Computed values

1. CsRbPtCl4Br2 [I-4m2]: HSEsol mean atomic volume 29.8 A^3/atom
2. ScP [P6_3/mmc]: GGA-PBEsol Debye temperature Θ_D from the average sound velocity 548.5 K
3. CsCl-type SrTe [Pm-3m], at 1 GPa: r²SCAN computed lowest direct band-gap energy E_dir 0.855 eV; vs experiment: SrTe (Fm-3m) at ambient pressure: smallest direct gap 3.6 eV (optical spectroscopy)
4. ordered Sr2Si0.5Ge0.5O4 [Cmmm]: M06-2X computed band gap 8.59 eV
5. NiAuPd3Ga [P-6m2]: HSE (remark: doubtful: it includes the strain energy of another functional's geometry) formation energy per atom -0.26 eV per atom
6. LuScTe2 [P-3m1], on the lattice of LuScSe2: GGA-PBEsol average nearest-neighbour interatomic distance 2.717 angstrom, mean bond length between the Te site and its 6 nearest neighbours 2.744 angstrom
7. Mg2LuBiO6 [R3]: HSEsol computed lowest direct band-gap energy E_dir 3.634 eV
8. MnNi4Ge6 [I-42m]: r²SCAN polycrystalline transverse sound velocity 2.262 km/s, Debye temperature Θ_D from the average sound velocity 307.4 K
9. Ti6CrMn5 [Cmmm]: r²SCAN (remark: doubtful) formation energy per atom -0.11 eV per atom
10. C20H16Br2 [P-1]: DSH computed lowest direct band-gap energy E_dir 5.734 eV
11. Mn5Ge [R32]: GGA-PBEsol (remark: not the ground state) lowest q = 0 optical phonon frequency ν_opt (minus sign if imaginary) 99.35 1/cm
12. CsPbInBr5Cl [P1]: GGA-PBEsol (remark: doubtful) CBM effective mass 0.97 m_0
13. C16H8F6O6S2 [P-1], at 1.5 GPa: r2SCAN+rVV10 computed band gap 1.98 eV
14. ReFeAl [I4mm]: r2SCAN-L (remark: doubtful: it includes the strain energy of another functional's geometry) formation energy per atom -0.18 eV per atom
15. NbNiPt [Pma2], on the lattice of NbCuNi: HSE N(E) within ~0.4 eV of E_F 0.836 states/eV per atom
16. Al2BAs3 [Imm2]: GGA-PBEsol maximum distance from As to its first-shell neighbors 2.464 angstrom
17. ThFe2Si2 [I4/mmm], -3.6% uniaxial strain along [100]: PET-OMat-S (machine-learned potential) (remark: without LO-TO splitting) highest-frequency Γ mode without LO–TO splitting 429 1/cm
18. ordered In0.5Ga2.5BP4 [R3m]: GGA-PBEsol mean atomic volume 18.5 A^3/atom
19. Hf3Al [Pm-3n]: r²SCAN N(E) within ~0.2 eV of E_F 0.911 states/eV per atom, polycrystalline shear modulus in the Voigt-Reuss-Hill approximation 62.46 GPa, Hill-averaged Young's modulus 158.0 GPa, c11 218.6 GPa, c12 58.94 GPa, c44 52.98 GPa
20. CaMnAs2 [I4/mmm], at 1.5 GPa: GAM net spin moment 0.00 μB per atom
21. TaRu7 [Fm-3m]: MS2 (remark: doubtful: it includes the strain energy of another functional's geometry) formation energy per atom -0.01 eV per atom
22. ZnGeO3 [Amm2]: rigid-ion Morse (force field) polycrystalline shear modulus in the Voigt-Reuss-Hill approximation 45.41 GPa, Hill-averaged Young's modulus 118.8 GPa, Hill-averaged Poisson ratio 0.308, v_L (polycrystal) 6.089 km/s, polycrystalline transverse sound velocity 3.206 km/s, Debye temperature Θ_D from the average sound velocity 443.0 K
23. BaHfP2 [R-3m]: OFR2 formation energy per atom -1.25 eV per atom
24. YSc3AlN5 [Imm2]: MACE-MPA-0 (machine-learned potential) (remark: without LO-TO splitting) highest-frequency Γ mode without LO–TO splitting 663 1/cm
25. beta-WB [Cmcm], +2.4% biaxial strain in the (001) plane: r²SCAN maximum distance from W to its first-shell neighbors 2.558 angstrom, strain along the (001) plane normal -2.054 %
26. Sc2NiAl3 [R-3m]: GGA-PBEsol (remark: without LO-TO splitting) highest-frequency Γ mode without LO–TO splitting 453 1/cm
27. YAlSi2 [P-3m1]: GGA-PBEsol lattice parameter a 4.112 angstrom, unit-cell parameter c 10.47 angstrom, calculated density 3.725 g cm⁻³, average nearest-neighbour interatomic distance 2.568 angstrom
28. YCr2Si2 [I4/mmm], -1% biaxial strain in the (001) plane: GGA-PBEsol lattice parameter a 3.821 angstrom, unit-cell parameter c 10.62 angstrom, calculated density 5.334 g cm⁻³, average nearest-neighbour interatomic distance 2.507 angstrom, distance from chromium to the closest atom in its first coordination shell 2.393 angstrom, maximum distance from Cr to its first-shell neighbors 2.393 angstrom
29. ordered In0.5Ga0.5P0.25Sb0.75 [P4mm]: AM05 (remark: doubtful: the cells may differ in a second way, such as a distortion that only some of them made, so their differences needn't come from the stated change) N(E) within ~0.2 eV of E_F 0.524 states/eV per atom
30. stannite-type Cu2CdSiTe4: HSE computed band gap 1.31 eV
31. ordered In0.375Ga0.125Al0.5Sb0.125As0.875 [Pm], +3.6% biaxial strain in the (100) plane: HSE computed lowest direct band-gap energy E_dir 0.620 eV, strain energy E_s 22.60 meV per atom, average in-plane stress (σ_xx + σ_yy)/2 (tensile > 0) 3.848 GPa
32. C4H8N10O8 [P-1]: vdW-DF3-opt2 (remark: doubtful) CBM effective mass 4.55 m_0